Computed values

C3H9ClSi in P21/m, No. 11 | HSE06+D3 (remark: doubtful: two programs disagree under rVV10) | lattice constant a: 6.274 Å | lattice constant b: 7.617 Å | lattice constant c: 6.550 Å; vs lab value: a = 6.292, b = 7.735, c = 6.745 Å (single crystal, 157 K, single-crystal X-ray diffraction, on the paper's own axes)
BaLaPt in P4/nmm, No. 129 | GGA-PBEsol | elastic constant C44: 3.19 GPa | Poisson's ratio (Hill average): 0.398
KAgCl3 in R-3c, started as R3c | PET-OMat-S (machine-learned potential) | volume: 27 Å³/atom
AuCuBi2O2S2 in P-4m2, on the lattice of AgCuBi2O2S2 | revTPSS | onset of strong absorption (10 per μm): 1.417 eV | reflectance at 589 nm: 34.40 % | refractive index at 589 nm: 3.450 | extinction coefficient at 589 nm: 1.110 | refractive index at 193 nm: 2.013 | extinction coefficient at 193 nm: 2.440
Ga8Se5S3 in P3m1, +2% biaxial strain in the (0001) plane, other dimensions held | HSE06@PBE | calculated smallest direct gap: 1.562 eV
KCo2Se2 in I4/mmm, No. 139 | GGA-PBEsol | density of states within about 0.2 eV of the Fermi level: 0.791 states/eV per atom | spin polarisation near the Fermi level: 31.99 % | largest spin moment on one atom: 0.790 μB | magnetocrystalline anisotropy (positive for an easy axis): -0.223 meV/atom | magnetocrystalline anisotropy per volume (positive for an easy axis): -1.891 MJ/m³ | orbital moment of the most magnetic element: 0.019 μB; vs lab value: ordered moment = 0.6 μB (for Co, powder neutron diffraction)
W4Ge3Si5 in Cm, +3.6% biaxial strain in the (010) plane | AM05 | density of states within about 0.4 eV of the Fermi level: 0.228 states/eV per atom | energy relative to the unstrained cell: 56.16 meV/atom | mean in-plane stress, positive in tension: 16.15 GPa
Sc2Cu2In in P4/mbm, No. 127 | r²SCAN | volume: 18 Å³/atom
CdSr2RhO5 in Immm, No. 71, -2.25% biaxial strain in the (001) plane | HSE (remark: doubtful: the k-mesh, or the interpolation on it, may be too coarse) | density of states within about 0.2 eV of the Fermi level: 0.082 states/eV per atom
MgZn2Cl6 in C2/m, No. 12 | PBE0 | calculated smallest direct gap: 6.807 eV
LaCoIn5 in P4/mmm | revTPSS | density of states within about 0.2 eV of the Fermi level: 0.402 states/eV per atom
Zr3In2 in R-3m, No. 166 | PET-OMat-S (machine-learned potential) | elastic constant C44: 36.65 GPa | Poisson's ratio (Hill average): 0.393 | longitudinal speed of sound in a polycrystal: 4.023 km/s | transverse speed of sound in a polycrystal: 1.690 km/s | elastic Debye temperature: 200.9 K
K2AlH5 in P4/mmm, No. 123 | AK13 | hole mass (harmonic mean over directions): 2.027 m_e
CeZnIn in P63/mmc, No. 194 | HISS | density of states within about 0.2 eV of the Fermi level: 0.488 states/eV per atom | spin polarisation near the Fermi level: 31.98 % | largest spin moment on one atom: 1.121 μB
NiAgPd2In2 in P3m1 | HSEsol | calculated band gap: 0.0 eV
Ga3Al4BN8 in P3m1 | rMS-RPBEl | mean electron effective mass: 0.32 m_e